Simulation summary

TiNbAlC (P-6m2), uniaxial strain ε = +2% along [0001]; DFT (PBEsol); electronic DOS in a window of about ±0.2 eV centered on the Fermi energy: 0.343 states/eV per atom; E_strain: 4.171 meV atom⁻¹; uniaxial stress (+ tensile, − compressive): 4.801 GPa
NaLaZr2O6 (Fm-3m); DFT (PBEsol); energy relative to the Amm2 phase: 106.6 meV atom⁻¹
CaCu2O2 (I41/amd), (001) plane strained biaxially by +2%; PET-OMat-S+D3(BJ) (machine-learned potential); V/N: 13.1 Å³ per atom
cubic Ag2O (Pn-3m), +1.2% shear strain between [001] and [110]; DFT (PBE) (remark: without LO-TO splitting); top zone-centre optical mode: 517 cm-1; vs observed: unstrained Ag2O (Pn-3m): highest zone-centre phonon = 540 cm⁻¹ (powder, 300 K, far-infrared absorption)
fluorite calcium difluoride, [001]–[110] shear strain: +2.25%; revPBE; electron effective mass m*: 0.56 m_0
WMoO6 (P4/mmm), at 6 GPa; DFT-LDA; electronic DOS in a window of about ±0.2 eV centered on the Fermi energy: 0.073 states/eV per atom
molybdenum(IV) selenide, sheet, in-plane strain: -1.5%, biaxial; DFT (PBEsol); work function φ: 4.98 eV
tetragonal lead titanium oxide (P4mm); DFT (PBEsol) (remark: without LO-TO splitting); top zone-centre optical mode: 654 cm-1; vs observed: highest zone-centre phonon = 626.8 cm⁻¹ (tetragonal perovskite, ceramic, 300 K, unpolarised Raman)